DFT results

MgHgSi2As4 (I-4) by DFT-r2SCAN → r2SCAN-BTE κl ∥ a at 300 K 3.68 W/(m·K), r2SCAN lattice thermal conductivity κL in the b direction at 300 K from the phonon Boltzmann equation 3.68 W/(m·K), c-axis lattice thermal conductivity at 300 K from the Boltzmann transport equation with r2SCAN 3.24 W/(m·K), Λ50 at 300 K (phonon BTE, r2SCAN) 61.1 nm, lattice contribution to the thermal conductivity at 300 K (directional average, single isotope per element, r2SCAN + BTE) 3.58 W/(m·K), 4-phonon to total scattering rate ratio for heat-carrying modes (phonon BTE, r2SCAN, 300 K) 22.6 %
TiRu₂Ge (P6₃/mmc) by r²SCAN+rVV10 (remark: without scattering by electrons; metallic, and in good metals electrons carry most of the heat; the lattice part leaves out scattering by electrons, so may be too high) → r2SCAN-BTE κl ∥ a at 300 K 2.83 W/(m·K), r2SCAN lattice thermal conductivity κL in the b direction at 300 K from the phonon Boltzmann equation 2.83 W/(m·K), c-axis lattice thermal conductivity at 300 K from the Boltzmann transport equation with r2SCAN 3.50 W/(m·K), lattice contribution to the thermal conductivity at 300 K (directional average, single isotope per element, r2SCAN + BTE) 3.09 W/(m·K), r2SCAN-BTE phonon thermal conductivity at 300 K, maximised over all directions 3.50 W/(m·K); vs measured: TiRu2Ge (Fm-3m): thermal conductivity 11.2 W/(m K) (polycrystal, 300 K, less the electrons' part, PPMS thermal transport)
α-MgH₂ by DFT-r2SCAN → r2SCAN-BTE κl ∥ a at 300 K 32.58 W/(m·K), r2SCAN lattice thermal conductivity κL in the b direction at 300 K from the phonon Boltzmann equation 32.58 W/(m·K), c-axis lattice thermal conductivity at 300 K from the Boltzmann transport equation with r2SCAN 47.69 W/(m·K), Λ50 at 300 K (phonon BTE, r2SCAN) 40.0 nm, lattice contribution to the thermal conductivity at 300 K (directional average, single isotope per element, r2SCAN + BTE) 44.12 W/(m·K), 4-phonon to total scattering rate ratio for heat-carrying modes (phonon BTE, r2SCAN, 300 K) 5.1 %
In₄TeSe₂ (Pnnm) by r²SCAN+rVV10 → r2SCAN-BTE κl ∥ a at 300 K 0.54 W/(m·K), r2SCAN lattice thermal conductivity κL in the b direction at 300 K from the phonon Boltzmann equation 0.71 W/(m·K), c-axis lattice thermal conductivity at 300 K from the Boltzmann transport equation with r2SCAN 1.20 W/(m·K), Λ50 at 300 K (phonon BTE, r2SCAN) 22.3 nm, lattice contribution to the thermal conductivity at 300 K (directional average, single isotope per element, r2SCAN + BTE) 0.82 W/(m·K), 4-phonon to total scattering rate ratio for heat-carrying modes (phonon BTE, r2SCAN, 300 K) 15.2 %
RuZnO₄ (P2/c) by DFT-r2SCAN (remark: without scattering by spins) → r2SCAN-BTE κl ∥ a at 300 K 4.30 W/(m·K), r2SCAN lattice thermal conductivity κL in the b direction at 300 K from the phonon Boltzmann equation 3.49 W/(m·K), c-axis lattice thermal conductivity at 300 K from the Boltzmann transport equation with r2SCAN 7.51 W/(m·K), lattice contribution to the thermal conductivity at 300 K (directional average, single isotope per element, r2SCAN + BTE) 5.16 W/(m·K), r2SCAN-BTE phonon thermal conductivity at 300 K, maximised over all directions 7.53 W/(m·K)
Cs5SnBi2P (Pnma) by r²SCAN+rVV10 → r2SCAN-BTE κl ∥ a at 300 K 0.20 W/(m·K), r2SCAN lattice thermal conductivity κL in the b direction at 300 K from the phonon Boltzmann equation 0.23 W/(m·K), c-axis lattice thermal conductivity at 300 K from the Boltzmann transport equation with r2SCAN 0.16 W/(m·K), Λ50 at 300 K (phonon BTE, r2SCAN) 4.6 nm, lattice contribution to the thermal conductivity at 300 K (directional average, single isotope per element, r2SCAN + BTE) 0.20 W/(m·K), 4-phonon to total scattering rate ratio for heat-carrying modes (phonon BTE, r2SCAN, 300 K) 20.4 %
LaOS (Cmce) by DFT-r2SCAN → r2SCAN-BTE κl ∥ a at 300 K 3.84 W/(m·K), r2SCAN lattice thermal conductivity κL in the b direction at 300 K from the phonon Boltzmann equation 7.05 W/(m·K), c-axis lattice thermal conductivity at 300 K from the Boltzmann transport equation with r2SCAN 6.93 W/(m·K), Λ50 at 300 K (phonon BTE, r2SCAN) 30.9 nm, lattice contribution to the thermal conductivity at 300 K (directional average, single isotope per element, r2SCAN + BTE) 5.95 W/(m·K), 4-phonon to total scattering rate ratio for heat-carrying modes (phonon BTE, r2SCAN, 300 K) 5.1 %
alpha-Al₂O₃ by DFT-r2SCAN → r2SCAN-BTE κl ∥ a at 300 K 34.70 W/(m·K), r2SCAN lattice thermal conductivity κL in the b direction at 300 K from the phonon Boltzmann equation 34.70 W/(m·K), c-axis lattice thermal conductivity at 300 K from the Boltzmann transport equation with r2SCAN 38.24 W/(m·K), Λ50 at 300 K (phonon BTE, r2SCAN) 49.8 nm, lattice contribution to the thermal conductivity at 300 K (directional average, single isotope per element, r2SCAN + BTE) 35.94 W/(m·K), 4-phonon to total scattering rate ratio for heat-carrying modes (phonon BTE, r2SCAN, 300 K) 3.1 %; vs measured: thermal conductivity 30.3 W/(m K) (sapphire, single crystal, in the basal plane), thermal conductivity 35 W/(m K) (α (sapphire), single crystal, along c)
SnGe₅Si₄ (P2₁) by DFT-r2SCAN → r2SCAN-BTE κl ∥ a at 300 K 37.74 W/(m·K), r2SCAN lattice thermal conductivity κL in the b direction at 300 K from the phonon Boltzmann equation 36.56 W/(m·K), c-axis lattice thermal conductivity at 300 K from the Boltzmann transport equation with r2SCAN 34.73 W/(m·K), Λ50 at 300 K (phonon BTE, r2SCAN) 655.4 nm, lattice contribution to the thermal conductivity at 300 K (directional average, single isotope per element, r2SCAN + BTE) 41.88 W/(m·K), 4-phonon to total scattering rate ratio for heat-carrying modes (phonon BTE, r2SCAN, 300 K) 7.7 %
CaLu2O4 (Pnma) by DFT-r2SCAN → r2SCAN-BTE κl ∥ a at 300 K 2.01 W/(m·K), r2SCAN lattice thermal conductivity κL in the b direction at 300 K from the phonon Boltzmann equation 5.08 W/(m·K), c-axis lattice thermal conductivity at 300 K from the Boltzmann transport equation with r2SCAN 2.00 W/(m·K), Λ50 at 300 K (phonon BTE, r2SCAN) 12.9 nm, lattice contribution to the thermal conductivity at 300 K (directional average, single isotope per element, r2SCAN + BTE) 3.04 W/(m·K), 4-phonon to total scattering rate ratio for heat-carrying modes (phonon BTE, r2SCAN, 300 K) 14.5 %
SnCd₃Cu₉Sb₃S₁₃ (R3c) by DFT-r2SCAN → r2SCAN-BTE κl ∥ a at 300 K 0.72 W/(m·K), r2SCAN lattice thermal conductivity κL in the b direction at 300 K from the phonon Boltzmann equation 0.72 W/(m·K), c-axis lattice thermal conductivity at 300 K from the Boltzmann transport equation with r2SCAN 0.84 W/(m·K), Λ50 at 300 K (phonon BTE, r2SCAN) 43.4 nm, lattice contribution to the thermal conductivity at 300 K (directional average, single isotope per element, r2SCAN + BTE) 0.76 W/(m·K), 4-phonon to total scattering rate ratio for heat-carrying modes (phonon BTE, r2SCAN, 300 K) 14.4 %
BiCa₂ (I4/mmm) by r²SCAN+rVV10 → r2SCAN-BTE κl ∥ a at 300 K 3.13 W/(m·K), r2SCAN lattice thermal conductivity κL in the b direction at 300 K from the phonon Boltzmann equation 3.13 W/(m·K), c-axis lattice thermal conductivity at 300 K from the Boltzmann transport equation with r2SCAN 2.59 W/(m·K), Λ50 at 300 K (phonon BTE, r2SCAN) 35.6 nm, lattice contribution to the thermal conductivity at 300 K (directional average, single isotope per element, r2SCAN + BTE) 2.97 W/(m·K), 4-phonon to total scattering rate ratio for heat-carrying modes (phonon BTE, r2SCAN, 300 K) 7.2 %
CoBO3 (C2/c) by DFT-r2SCAN → r2SCAN-BTE κl ∥ a at 300 K 57.09 W/(m·K), r2SCAN lattice thermal conductivity κL in the b direction at 300 K from the phonon Boltzmann equation 66.22 W/(m·K), c-axis lattice thermal conductivity at 300 K from the Boltzmann transport equation with r2SCAN 85.56 W/(m·K), Λ50 at 300 K (phonon BTE, r2SCAN) 165.0 nm, lattice contribution to the thermal conductivity at 300 K (directional average, single isotope per element, r2SCAN + BTE) 70.75 W/(m·K), 4-phonon to total scattering rate ratio for heat-carrying modes (phonon BTE, r2SCAN, 300 K) 1.0 %
InAuZn₂Te₄ (Pmn2₁) by DFT-r2SCAN → r2SCAN-BTE κl ∥ a at 300 K 1.01 W/(m·K), r2SCAN lattice thermal conductivity κL in the b direction at 300 K from the phonon Boltzmann equation 0.62 W/(m·K), c-axis lattice thermal conductivity at 300 K from the Boltzmann transport equation with r2SCAN 0.94 W/(m·K), Λ50 at 300 K (phonon BTE, r2SCAN) 41.7 nm, lattice contribution to the thermal conductivity at 300 K (directional average, single isotope per element, r2SCAN + BTE) 0.86 W/(m·K), 4-phonon to total scattering rate ratio for heat-carrying modes (phonon BTE, r2SCAN, 300 K) 25.9 %
CsTlBa2V2O8 (P21) by DFT-r2SCAN → r2SCAN-BTE κl ∥ a at 300 K 0.47 W/(m·K), r2SCAN lattice thermal conductivity κL in the b direction at 300 K from the phonon Boltzmann equation 0.56 W/(m·K), c-axis lattice thermal conductivity at 300 K from the Boltzmann transport equation with r2SCAN 0.59 W/(m·K), Λ50 at 300 K (phonon BTE, r2SCAN) 2.0 nm, lattice contribution to the thermal conductivity at 300 K (directional average, single isotope per element, r2SCAN + BTE) 0.54 W/(m·K), 4-phonon to total scattering rate ratio for heat-carrying modes (phonon BTE, r2SCAN, 300 K) 22.2 %
BiRbCs₂Te₃ (P2₁3) by r²SCAN+rVV10 → r2SCAN-BTE κl ∥ a at 300 K 0.22 W/(m·K), r2SCAN lattice thermal conductivity κL in the b direction at 300 K from the phonon Boltzmann equation 0.22 W/(m·K), c-axis lattice thermal conductivity at 300 K from the Boltzmann transport equation with r2SCAN 0.22 W/(m·K), Λ50 at 300 K (phonon BTE, r2SCAN) 9.7 nm, lattice contribution to the thermal conductivity at 300 K (directional average, single isotope per element, r2SCAN + BTE) 0.22 W/(m·K), 4-phonon to total scattering rate ratio for heat-carrying modes (phonon BTE, r2SCAN, 300 K) 9.0 %
SnF₄ (I4/mmm) by r²SCAN+rVV10 → r2SCAN-BTE κl ∥ a at 300 K 8.03 W/(m·K), r2SCAN lattice thermal conductivity κL in the b direction at 300 K from the phonon Boltzmann equation 8.03 W/(m·K), c-axis lattice thermal conductivity at 300 K from the Boltzmann transport equation with r2SCAN 2.15 W/(m·K), Λ50 at 300 K (phonon BTE, r2SCAN) 11.6 nm, lattice contribution to the thermal conductivity at 300 K (directional average, single isotope per element, r2SCAN + BTE) 6.10 W/(m·K), 4-phonon to total scattering rate ratio for heat-carrying modes (phonon BTE, r2SCAN, 300 K) 14.8 %
ScSe2 (C2/m) by DFT-r2SCAN → r2SCAN-BTE κl ∥ a at 300 K 2.80 W/(m·K), r2SCAN lattice thermal conductivity κL in the b direction at 300 K from the phonon Boltzmann equation 7.65 W/(m·K), c-axis lattice thermal conductivity at 300 K from the Boltzmann transport equation with r2SCAN 6.70 W/(m·K), Λ50 at 300 K (phonon BTE, r2SCAN) 30.1 nm, lattice contribution to the thermal conductivity at 300 K (directional average, single isotope per element, r2SCAN + BTE) 5.86 W/(m·K), 4-phonon to total scattering rate ratio for heat-carrying modes (phonon BTE, r2SCAN, 300 K) 8.0 %
Zn₂Ge₃O₈ (P4₃32) by DFT-r2SCAN → r2SCAN-BTE κl ∥ a at 300 K 10.97 W/(m·K), r2SCAN lattice thermal conductivity κL in the b direction at 300 K from the phonon Boltzmann equation 10.97 W/(m·K), c-axis lattice thermal conductivity at 300 K from the Boltzmann transport equation with r2SCAN 10.97 W/(m·K), Λ50 at 300 K (phonon BTE, r2SCAN) 146.9 nm, lattice contribution to the thermal conductivity at 300 K (directional average, single isotope per element, r2SCAN + BTE) 11.10 W/(m·K), 4-phonon to total scattering rate ratio for heat-carrying modes (phonon BTE, r2SCAN, 300 K) 3.0 %
La₄BaSi₃O₁₃ (P-6) by DFT-r2SCAN → r2SCAN-BTE κl ∥ a at 300 K 2.15 W/(m·K), r2SCAN lattice thermal conductivity κL in the b direction at 300 K from the phonon Boltzmann equation 2.15 W/(m·K), c-axis lattice thermal conductivity at 300 K from the Boltzmann transport equation with r2SCAN 1.83 W/(m·K), Λ50 at 300 K (phonon BTE, r2SCAN) 39.7 nm, lattice contribution to the thermal conductivity at 300 K (directional average, single isotope per element, r2SCAN + BTE) 2.05 W/(m·K), 4-phonon to total scattering rate ratio for heat-carrying modes (phonon BTE, r2SCAN, 300 K) 10.9 %
In₂AgCsTe₄ (C2/c) by DFT-r2SCAN → r2SCAN-BTE κl ∥ a at 300 K 0.41 W/(m·K), r2SCAN lattice thermal conductivity κL in the b direction at 300 K from the phonon Boltzmann equation 0.37 W/(m·K), c-axis lattice thermal conductivity at 300 K from the Boltzmann transport equation with r2SCAN 0.22 W/(m·K), Λ50 at 300 K (phonon BTE, r2SCAN) 21.9 nm, lattice contribution to the thermal conductivity at 300 K (directional average, single isotope per element, r2SCAN + BTE) 0.33 W/(m·K), 4-phonon to total scattering rate ratio for heat-carrying modes (phonon BTE, r2SCAN, 300 K) 20.1 %
GaCuGe₂P₄ (Pc) by r²SCAN+rVV10 → r2SCAN-BTE κl ∥ a at 300 K 49.06 W/(m·K), r2SCAN lattice thermal conductivity κL in the b direction at 300 K from the phonon Boltzmann equation 50.36 W/(m·K), c-axis lattice thermal conductivity at 300 K from the Boltzmann transport equation with r2SCAN 46.85 W/(m·K), Λ50 at 300 K (phonon BTE, r2SCAN) 414.7 nm, lattice contribution to the thermal conductivity at 300 K (directional average, single isotope per element, r2SCAN + BTE) 52.77 W/(m·K), 4-phonon to total scattering rate ratio for heat-carrying modes (phonon BTE, r2SCAN, 300 K) 9.8 %
ScCsBr₄ (P-1) by DFT-r2SCAN → r2SCAN-BTE κl ∥ a at 300 K 0.35 W/(m·K), r2SCAN lattice thermal conductivity κL in the b direction at 300 K from the phonon Boltzmann equation 0.46 W/(m·K), c-axis lattice thermal conductivity at 300 K from the Boltzmann transport equation with r2SCAN 0.20 W/(m·K), Λ50 at 300 K (phonon BTE, r2SCAN) 3.0 nm, lattice contribution to the thermal conductivity at 300 K (directional average, single isotope per element, r2SCAN + BTE) 0.32 W/(m·K), 4-phonon to total scattering rate ratio for heat-carrying modes (phonon BTE, r2SCAN, 300 K) 21.5 %
RuSi₂ (Cmce) by DFT-r2SCAN → r2SCAN-BTE κl ∥ a at 300 K 21.37 W/(m·K), r2SCAN lattice thermal conductivity κL in the b direction at 300 K from the phonon Boltzmann equation 19.61 W/(m·K), c-axis lattice thermal conductivity at 300 K from the Boltzmann transport equation with r2SCAN 18.79 W/(m·K), Λ50 at 300 K (phonon BTE, r2SCAN) 65.1 nm, lattice contribution to the thermal conductivity at 300 K (directional average, single isotope per element, r2SCAN + BTE) 21.02 W/(m·K), 4-phonon to total scattering rate ratio for heat-carrying modes (phonon BTE, r2SCAN, 300 K) 1.7 %
ZnCo2O4 (R3m) by DFT-r2SCAN (remark: without scattering by electrons or spins) → r2SCAN-BTE κl ∥ a at 300 K 21.23 W/(m·K), r2SCAN lattice thermal conductivity κL in the b direction at 300 K from the phonon Boltzmann equation 21.23 W/(m·K), c-axis lattice thermal conductivity at 300 K from the Boltzmann transport equation with r2SCAN 18.50 W/(m·K), lattice contribution to the thermal conductivity at 300 K (directional average, single isotope per element, r2SCAN + BTE) 20.66 W/(m·K), r2SCAN-BTE phonon thermal conductivity at 300 K, maximised over all directions 21.23 W/(m·K)
zinc-blende BeTe by DFT-r2SCAN → r2SCAN-BTE κl ∥ a at 300 K 77.32 W/(m·K), r2SCAN lattice thermal conductivity κL in the b direction at 300 K from the phonon Boltzmann equation 77.32 W/(m·K), c-axis lattice thermal conductivity at 300 K from the Boltzmann transport equation with r2SCAN 77.32 W/(m·K), Λ50 at 300 K (phonon BTE, r2SCAN) 163.0 nm, lattice contribution to the thermal conductivity at 300 K (directional average, single isotope per element, r2SCAN + BTE) 152.65 W/(m·K), 4-phonon to total scattering rate ratio for heat-carrying modes (phonon BTE, r2SCAN, 300 K) 10.1 %
AgMg2AlSe4 (I-42m) by r²SCAN+rVV10 → r2SCAN-BTE κl ∥ a at 300 K 2.66 W/(m·K), r2SCAN lattice thermal conductivity κL in the b direction at 300 K from the phonon Boltzmann equation 2.66 W/(m·K), c-axis lattice thermal conductivity at 300 K from the Boltzmann transport equation with r2SCAN 2.50 W/(m·K), Λ50 at 300 K (phonon BTE, r2SCAN) 66.9 nm, lattice contribution to the thermal conductivity at 300 K (directional average, single isotope per element, r2SCAN + BTE) 2.64 W/(m·K), 4-phonon to total scattering rate ratio for heat-carrying modes (phonon BTE, r2SCAN, 300 K) 24.6 %
PdCdLa₂O₆ (P2₁/c) by DFT-r2SCAN → r2SCAN-BTE κl ∥ a at 300 K 2.94 W/(m·K), r2SCAN lattice thermal conductivity κL in the b direction at 300 K from the phonon Boltzmann equation 3.01 W/(m·K), c-axis lattice thermal conductivity at 300 K from the Boltzmann transport equation with r2SCAN 3.14 W/(m·K), Λ50 at 300 K (phonon BTE, r2SCAN) 24.6 nm, lattice contribution to the thermal conductivity at 300 K (directional average, single isotope per element, r2SCAN + BTE) 3.03 W/(m·K), 4-phonon to total scattering rate ratio for heat-carrying modes (phonon BTE, r2SCAN, 300 K) 10.4 %
CsRbInSb2 (Cmcm) by r²SCAN+rVV10 → r2SCAN-BTE κl ∥ a at 300 K 0.54 W/(m·K), r2SCAN lattice thermal conductivity κL in the b direction at 300 K from the phonon Boltzmann equation 0.18 W/(m·K), c-axis lattice thermal conductivity at 300 K from the Boltzmann transport equation with r2SCAN 0.29 W/(m·K), Λ50 at 300 K (phonon BTE, r2SCAN) 11.0 nm, lattice contribution to the thermal conductivity at 300 K (directional average, single isotope per element, r2SCAN + BTE) 0.34 W/(m·K), 4-phonon to total scattering rate ratio for heat-carrying modes (phonon BTE, r2SCAN, 300 K) 17.0 %
NiGeS (Pca2₁) by r²SCAN+rVV10 → r2SCAN-BTE κl ∥ a at 300 K 16.95 W/(m·K), r2SCAN lattice thermal conductivity κL in the b direction at 300 K from the phonon Boltzmann equation 16.26 W/(m·K), c-axis lattice thermal conductivity at 300 K from the Boltzmann transport equation with r2SCAN 18.96 W/(m·K), Λ50 at 300 K (phonon BTE, r2SCAN) 84.0 nm, lattice contribution to the thermal conductivity at 300 K (directional average, single isotope per element, r2SCAN + BTE) 18.72 W/(m·K), 4-phonon to total scattering rate ratio for heat-carrying modes (phonon BTE, r2SCAN, 300 K) 3.0 %
Mg₄Bi₂O₉ (P-3c1) by DFT-r2SCAN → r2SCAN-BTE κl ∥ a at 300 K 7.49 W/(m·K), r2SCAN lattice thermal conductivity κL in the b direction at 300 K from the phonon Boltzmann equation 7.49 W/(m·K), c-axis lattice thermal conductivity at 300 K from the Boltzmann transport equation with r2SCAN 9.07 W/(m·K), Λ50 at 300 K (phonon BTE, r2SCAN) 95.0 nm, lattice contribution to the thermal conductivity at 300 K (directional average, single isotope per element, r2SCAN + BTE) 8.09 W/(m·K), 4-phonon to total scattering rate ratio for heat-carrying modes (phonon BTE, r2SCAN, 300 K) 3.0 %
Be₂SiO₄ (Pmn2₁) by DFT-r2SCAN → r2SCAN-BTE κl ∥ a at 300 K 57.89 W/(m·K), r2SCAN lattice thermal conductivity κL in the b direction at 300 K from the phonon Boltzmann equation 70.67 W/(m·K), c-axis lattice thermal conductivity at 300 K from the Boltzmann transport equation with r2SCAN 86.87 W/(m·K), Λ50 at 300 K (phonon BTE, r2SCAN) 143.6 nm, lattice contribution to the thermal conductivity at 300 K (directional average, single isotope per element, r2SCAN + BTE) 72.56 W/(m·K), 4-phonon to total scattering rate ratio for heat-carrying modes (phonon BTE, r2SCAN, 300 K) 1.9 %